Simulation summary

Formula & Space group & System & experiment & Method & Remark & Result \\
\hline
GaP (gallium(III) phosphide) & - & in the unit cell of InP & unstrained GaP (zinc blende, F-43m): highest zone-centre phonon 367 cm⁻¹ (Raman spectroscopy) & SCAN & without LO-TO splitting & highest-frequency Γ mode without LO–TO splitting 251 cm⁻¹ \\
intermetallic Ni$_{4}$AgCuBi$_{2}$ & Pm & in the unit cell of Ni$_{4}$AgCuSn$_{2}$ & - & r2SCAN & - & calculated band-gap energy 0.00 eV \\
yttrium indium gallium oxide Y$_{2}$InGaO$_{6}$ & P-6m2 & (0001)-plane biaxial strain: +3%, cell clamped out of plane & - & HSE06@PBE & - & calculated band-gap energy 3.63 eV \\
high quartz (silicon dioxide) & - & [0001] axis strained by +1%, remaining dimensions unchanged & unstrained SiO2 (P42/mnm): optical gap 8.75 eV (single crystal, 290 K, optical absorption threshold) & PBE+D3(BJ) & - & calculated direct band gap 5.864 eV \\
NiB & Cmcm & +1.5% uniaxial strain along [001] & - & PBEsol & - & longest center-to-vertex distance in the B coordination polyhedron 1.803 angstrom; ⟨ε$_{⊥}$⟩ -0.511 % \\
cobalt nickel germanide CoNi$_{2}$Ge$_{6}$ & I4/mmm & in the unit cell of CoNi$_{2}$Si$_{6}$ & - & PW91 & - & N(E) within ~0.2 eV of E$_{F}$ 0.244 states/eV per atom \\
aluminum hafnium carbide Al$_{4}$Hf$_{3}$C$_{6}$ & R-3m & - & - & PET-OMAD-S (machine-learned potential) & - & E$_{form}$ -0.51 eV/atom \\
tin germanide SnGe & P6$_{3}$mc & uniaxially strained by +0.8% along [11-20] & - & LDA & - & frequency of the lowest Γ-point optical mode (negative values denote imaginary frequencies) 39.54 cm⁻¹ \\
Ru2Rh3CoAl6 & Pmmm & -3% uniaxial strain along [001], other dimensions held & - & PBE & - & average nearest-neighbor distance 2.513 angstrom; minimum distance from Rh to its nearest neighbors 2.473 angstrom; longest center-to-vertex distance in the Rh coordination polyhedron 3.000 angstrom \\
molybdenum indium telluride Mo$_{3}$InTe$_{3}$ & P6$_{3}$/m & uniaxially strained by +2% along [11-20] & - & PBE & - & atomic volume 26.7 Å³/atom \\
strontium bismuth niobium oxide Sr$_{2}$BiNbO$_{6}$ & Amm2 & - & - & r2SCAN+rVV10 & - & orientationally averaged effective hole mass (harmonic average) 1.288 m_0 \\
MoNbS$_{3}$Se & P3m1 & at p = 4.5 GPa & - & PBE+D3(BJ) & - & atomic volume 17.3 Å³/atom \\